DFT results

wurtzite AlSb in No. 186
functional: GW (G₀W₀@LDA)
calculated bandgap: 1.39 eV
lab value: AlSb (sphalerite, F-43m): band gap 1.58 eV (300 K, indirect)

Al2InSb2As in No. 44
functional: HSE06@PBE
calculated bandgap: 1.19 eV

Ge2COS in No. 9, biaxially strained by -1.5% in the (001) plane
functional: DFT-PBE
calculated bandgap: 1.63 eV

corundum-type In2S3, biaxially strained by +1.5% in the (11-20) plane
functional: GLLB-SC
calculated bandgap: 1.52 eV
lab value: unstrained In2S3 (β, I41/amd): band gap 2.0 eV (direct)

NaCuSe in P4/nmm
functional: DFT (r2SCAN)
calculated bandgap: 0.56 eV

TaP in P-6m2
functional: r2SCAN+rVV10
calculated bandgap: 0.00 eV
lab value: TaP (I41md): band gap 0 eV (metallic, no gap)

CaCd2As2 in P-3m1
functional: PBE+D3(BJ)
calculated bandgap: 0.20 eV

ordered WS0.75Se1.25 in No. 156
functional: HSE06@PBE
calculated bandgap: 1.16 eV

Ti2CN in No. 123, uniaxial strain ∥ [100]: -1.6%
functional: DFT-PBE
calculated bandgap: 0.00 eV

ordered Hg0.5Cd0.5CO3 in No. 148, biaxially strained by +4.5% in the (0001) plane
functional: DFT (r2SCAN)
calculated bandgap: 1.54 eV

PbZnO2 in P4mm
functional: r2SCAN+rVV10
remark: doubtful
calculated bandgap: 1.74 eV

rock-salt SiC in Fm-3m, +1.2% uniaxial strain along [111]
functional: DFT-PBEsol
calculated bandgap: 0.00 eV
lab value: unstrained SiC (6H, P63mc): band gap 3.0 eV (300 K)